compound & symmetry & case & expt. & method & remark & result \\
\hline
ordered Mg$_{0.5}$Zn$_{0.5}$O & R$\bar{3}$m, rhombohedral & - & - & GGA-PBEsol & - & energy relative to the P4mm phase 0.72 meV/atom \\
La$_2$O$_6$PbZr & P2$_1$/c, monoclinic & - & - & r²SCAN & doubtful: it includes the strain energy of another functional's geometry & formation energy per atom -3.15 eV per atom \\
ordered Hf$_{0.4}$Zr$_{0.6}$O$_2$ & R$\bar{3}$m, rhombohedral & at 2.5 GPa & - & GGA-PBE & - & length of lattice vector a 3.594 angstrom; unit cell dimension c 44.02 angstrom; crystallographic density D$_x$ 7.999 g/cc; mean nearest-neighbour distance 2.193 angstrom; shortest Zr–neighbor distance in the first coordination shell 2.204 angstrom; longest center-to-vertex distance in the Zr coordination polyhedron 2.217 angstrom \\
In$_2$LiRu & Fm$\bar{3}$m, cubic & +1.5% biaxial strain in the (110) plane & unstrained In2LiRu (Fm-3m): volume 16.69 Å³/atom (diffraction) & LDA & - & average volume per atom 16.5 Å^3/atom \\
AlLa$_2$O$_6$Sc & P4/mmm, tetragonal & at 2 GPa & - & r²SCAN & - & average volume per atom 12.0 Å^3/atom \\
ClNZn$_2$ & R3m, rhombohedral & +1% biaxial strain in the (0001) plane & - & PBE+D3(BJ) & - & total energy per atom referenced to zero strain 1.808 meV/atom; average of the two in-plane principal stresses (tension taken as positive) 1.892 GPa \\
YInAlN3 & Imm2 & - & - & LDA & - & direction-averaged hole mass m$_h$ (harmonic mean) 0.462 m_0 \\
CaO$_6$PbZr$_2$ & P4/mmm, tetragonal & - & - & PW91 & doubtful: it includes the strain energy of another functional's geometry & formation energy per atom -2.92 eV per atom \\
CdI2-type Se$_2$Sn & - & -1.5% uniaxial strain along [1-100] & - & PBE+D3(BJ) & - & average transverse strain 0.479 % \\
Li2PdSe2 & Immm & - & - & r²SCAN0 & - & calculated E$_g$ (direct) 2.887 eV \\
BrCs$_2$F & R$\bar{3}$m, rhombohedral & - & - & r²SCAN & - & average volume per atom 36.3 Å^3/atom \\
Cd$_3$P$_2$ & Pn$\bar{3}$m, cubic & - & volume 22.25 Å³/atom (diffraction) & GGA-PBEsol & - & average volume per atom 23.2 Å^3/atom \\
CdP$_4$ & P2$_1$/c, monoclinic & - & a = 5.27, b = 5.19, c = 7.66 Å (X-ray diffraction, on the paper's own axes), density 3.9 g/cm³ (monoclinic) & GGA-PBEsol & - & length of lattice vector a 5.232 angstrom; unit cell dimension b 5.121 angstrom; unit cell dimension c 7.602 angstrom; crystallographic density D$_x$ 3.902 g/cc; mean nearest-neighbour distance 2.270 angstrom; lattice parameter β (conventional cell) 99.10 ° \\
Mo2SeTe3 & P-6m2 & P3m1 order with 15% unlike pairs & - & TASK & - & calculated band gap E$_g$ 0.20 eV \\
Ge3SiO8 & R-3 & +2.4% biaxial strain in the (0001) plane & - & HSE06@PBE & - & calculated band gap E$_g$ 2.79 eV \\
Pb$_2$Pd & I4/mcm, tetragonal & +1.5% biaxial strain in the (001) plane & - & r²SCAN & - & strain perpendicular to the (001) plane -1.358 % \\
AuMn & C2/m, monoclinic & -1.5% biaxial strain in the (100) plane & - & GGA-PBE & - & net spin moment 0.00 μB per atom \\
Al$_2$CuTa & I4/mmm, tetragonal & - & - & GGA-PBE & - & average volume per atom 15.6 Å^3/atom \\
Ru$_3$W & Pmmm, orthorhombic & - & - & GGA-PBEsol & - & density of states N(E) averaged over approximately E$_F$ ± 0.2 eV 0.947 states/eV per atom; average Fermi velocity 4.170 10⁵ m/s; polycrystalline shear modulus in the Voigt-Reuss-Hill approximation 168.9 GPa; isotropic Young's modulus in the Voigt–Reuss–Hill (VRH) scheme 434.3 GPa; Poisson's ratio (Hill) 0.285; aggregate compressional wave velocity V$_P$ 6.235 km/s \\
NbO$_8$Si$_2$Y & I$\bar{4}$m2, tetragonal & - & - & MACE-MPA-0 (machine-learned potential) & - & average volume per atom 11.5 Å^3/atom \\
CuGaSe$_2$ & P4/mmm, tetragonal & +3% uniaxial strain along [001] & - & GGA-PBEsol & doubtful & average transverse strain -0.536 % \\
Ba10InAl10Sb & Pmm2 & - & - & GGA-PBEsol & - & average volume per atom 31.0 Å^3/atom \\
Ge2CO6 & C2 & +1.5% shear strain between [010] and [100] & - & GGA-PBEsol & - & mean nearest-neighbour distance 1.547 angstrom; shortest O–neighbor distance in the first coordination shell 1.393 angstrom; longest center-to-vertex distance in the O coordination polyhedron 1.739 angstrom \\
Ga$_3$Li & Pm$\bar{3}$m, cubic & on the lattice of Ga3Ge & - & GGA-PBE & - & mean nearest-neighbour distance 3.005 angstrom; average nearest-neighbor distance at the 12-coordinate Li site 3.005 angstrom \\
ordered Ga$_{0.5}$Al$_{0.5}$Sb & P3m1, trigonal & - & - & MACE-MPA-0 (machine-learned potential) & - & polycrystalline shear modulus in the Voigt-Reuss-Hill approximation 25.70 GPa; isotropic Young's modulus in the Voigt–Reuss–Hill (VRH) scheme 66.02 GPa; elastic stiffness coefficient c$_{11}$ 87.12 GPa; elastic stiffness coefficient c$_{12}$ 38.02 GPa; elastic stiffness coefficient c$_{13}$ 27.47 GPa; elastic stiffness coefficient c$_{33}$ 99.04 GPa \\
WZ AsIn & - & - & AsIn (wurtzite, P63mc): band gap 0.44 eV (nanostructure, 300 K, polarized photocurrent spectroscopy) & HSE & - & calculated band gap E$_g$ 0.47 eV \\
NbO$_6$Zr$_2$ & Immm, orthorhombic & - & - & SevenNet-l3i5 (machine-learned potential) & - & lowest zone-center optical phonon frequency (negative if imaginary) 55.69 cm-1 \\
F$_{11}$FeNaSn$_2$ & C2/m, monoclinic & - & - & r²SCAN & - & largest local spin magnetic moment μ$_{spin}$ 3.740 μB \\
Si$_2$TiW & R$\bar{3}$m, rhombohedral & - & - & GGA-PBE & - & average volume per atom 16.0 Å^3/atom \\
AgBiCl$_6$Rb$_2$ & P4/mmm, tetragonal & at 2 GPa & - & PET-MAD-S 1.6 (machine-learned potential) & - & average volume per atom 29.9 Å^3/atom \\
Cu$_2$GaO$_4$Sc & P$\bar{3}$m1, trigonal & - & - & MACE-MPA-0 (machine-learned potential) & - & average volume per atom 12.4 Å^3/atom \\
CuF$_7$SrV & C2, monoclinic & - & - & PBE+U & - & net spin moment 0.10 μB per atom \\